DFT results

Task: estimate the DFT (LDA) result for ordered Hg₀.₅Zn₀.₅S₀.₅Se₀.₅ (space group No. 25) (remark: doubtful: the gap is so narrow that the bands may be crossed or inverted).
Answer: calculated bandgap energy 0.0 eV

Q: What does rVV10 give for ordered GaTe₀.₅S₀.₅ (space group No. 186)?
A: The hole effective mass (harmonic mean over directions) is 0.372 m₀, the Voigt–Reuss–Hill shear modulus is 15.36 GPa, the isotropic Young's modulus in the Voigt–Reuss–Hill (VRH) scheme is 39.34 GPa, the elastic stiffness constant C11 is 76.18 GPa and the elastic stiffness constant C12 is 21.30 GPa.

Task: estimate the r2SCAN0 result for ordered In₀.₄Ga₀.₆N (space group No. 44).
Answer: calculated bandgap energy 2.6 eV
Experiment gives In0.4Ga0.6N (alloy, P63mc) a band gap of 2.05 eV (film, optical transmission).

Q: What does vdW-DF3-opt2 give for PdSb2 (space group Pnnm) (-1.2% uniaxial strain along [010])?
A: The calculated bandgap energy is 0.0 eV.
In experiments on unstrained PdSb2 (Pa-3), the band gap is 0 eV (a metal, no gap).